Calculated properties

We ran PBEsol on MgLa2Al (P4/mmm) and found that its V/N is 28 A^3/atom. We ran r2SCAN on AlCMoTa (P63mc) and found that its phonon-limited basal-plane resistivity at 300 K is 15.36 μΩ cm, its phonon-limited resistivity along the c axis at 300 K is 55.22 μΩ cm, its λe-ph is 0.398 and its conduction-electron mean free path at 300 K is 7.004 nm. When IrNdSi3 (I4mm) is calculated with SevenNet-0 (machine-learned potential), the V/N is 18 A^3/atom. We ran LDA on Ca2Cu4S3Se (Cm) and found that its ΔHf is -1.0 eV per atom. We ran PBEsol on Hf2IrO8Ta (Cmm2) (remark: doubtful) and found that its electron effective mass is 0.61 m_0. When W2VSe4Te2 (P3m1) is calculated with r2SCAN+rVV10, the net magnetic moment μ is 0.1 Bohr magnetons per atom. We ran r2SCAN on As2GdLi3 (P-3m1) and found that its frequency of the lowest Γ-point optical mode (negative values denote imaginary frequencies) is 108.9 1/cm. When CuInPt2 (Fm-3m) is calculated with BEEF-vdW, the ΔHf is -0.3 eV per atom. When V2Ir3Al (P4/mmm) is calculated with PET-OMat-S (machine-learned potential), the V/N is 14 A^3/atom. When bct indium is calculated with mBEEF, the V/N is 26 A^3/atom. Measurements on In (I4/mmm) find a volume of 26.14 Å³/atom (diffraction). We ran PBEsol on Zr4V4SiGe3 (I4mm) (remark: without LO-TO splitting) and found that its highest Γ-point phonon frequency is 371 1/cm. We ran PBEsol on Bi3Ga4InP2 (I-4m2) and found that its V/N is 28 A^3/atom. We ran r2SCAN on ThNCl (R-3m) and found that its V/N is 23 A^3/atom. When NbPt3 (Pm-3m) (under biaxial strain of +1% in the (001) plane) is calculated with r2SCAN, the volumetric mass density is 17.81 g/cm3, the mean nearest-neighbour distance is 2.807 Å, the minimum first-shell distance around Nb is 2.807 Å, the distance from niobium to the furthest atom in its first coordination sphere is 2.838 Å and the lattice strain perpendicular to the (001) planes is -1.233 %. When CGe2Hf3Pt3 (I-4m2) is calculated with HSE06, the ΔHf is -0.6 eV per atom. When tetragonal hafnia is calculated with PBEsol, the length of lattice vector a is 3.552 Å, the cell parameter along the c axis is 5.131 Å, the volumetric mass density is 10.80 g/cm3, the mean nearest-neighbour distance is 2.057 Å and the mean Hf–neighbor distance (4 nearest neighbors) is 2.057 Å. In the lab, HfO2 (phase not stated) shows a density of 10 g/cm³. We ran HSE06 on Al2Ga3P2Sb3 (R3m) (applied [11-20]–[1-100] shear of +6.75%) and found that its calculated band gap is 0.3 eV. When cubic antiperovskite Ca3GeO (Pm-3m) (+1.5% uniaxial strain along [001]) is calculated with PBEsol, the V/N is 21 A^3/atom. In the lab, unstrained Ca3GeO (Pm-3m) shows a volume of 21.14 Å³/atom (diffraction). When Al4Nb5TiW2 (I4mm) (applied [110]–[001] shear of +1.2%) is calculated with HSE06, the DOS within ~0.4 eV of EF is 0.527 states/eV per atom, the E_strain is 0.500 meV per atom and the shear stress is 0.858 GPa. We ran HSE12 on HfN2OTi (I4mm) (under biaxial strain of +0.8% in the (110) plane) and found that its calculated min. direct gap is 2.857 eV. When HgTi8 (I4/mmm) is calculated with PBEsol, the bulk elastic modulus is 118 GPa. We ran PBEsol on Ba2Nb2Se2OF2 (I4/mmm) and found that its bulk elastic modulus is 84 GPa. When Cl4KRb2Tl (P2/m) (cell parameters taken from Rb2KTlBr4) is calculated with HLE16, the ⟨ε∞⟩ is 2.033 and the static refractive index n(0) averaged over directions is 1.426. When Ba4PPt (P2/m) (under biaxial strain of -0.5% in the (010) plane) is calculated with HSE06 (remark: without LO-TO splitting), the highest Γ-point phonon frequency is 207 1/cm. We ran r2SCAN on BaSb2O6 (P4/mmm) (-1% biaxial strain in the (001) plane) and found that its DOS within ~0.2 eV of EF is 0.164 states/eV per atom, its E_strain is 3.132 meV per atom and its half-trace of the in-plane stress tensor (compression negative) is -3.655 GPa. When Hg2PbSSeTe (P21) (cell parameters taken from CdHg2TeSSe) is calculated with HSE12, the calculated band gap is 1.7 eV. When AgLiSc2Se3Te (P1) is calculated with HSE06, the calculated min. direct gap is 2.893 eV. When LaGa6Zn (P4/mmm) is calculated with BEEF-vdW, the DOS within ~0.2 eV of EF is 0.394 states/eV per atom. We ran B3PW91 on CdS3SeZn3 (R3m) and found that its calculated min. direct gap is 2.647 eV. We ran PET-MAD-S 1.6 (machine-learned potential) on SSeSi (Cc) and found that its ΔHf is -0.6 eV per atom. We ran vdW-DF-C09 on Mn2NbV (Fm-3m) (remark: doubtful) and found that its mean carrier speed at the Fermi energy is 3.452 10⁵ m/s. We ran MS0 on AlB2-type titanium diboride (P6/mmm) and found that its DOS within ~0.4 eV of EF is 0.141 states/eV per atom.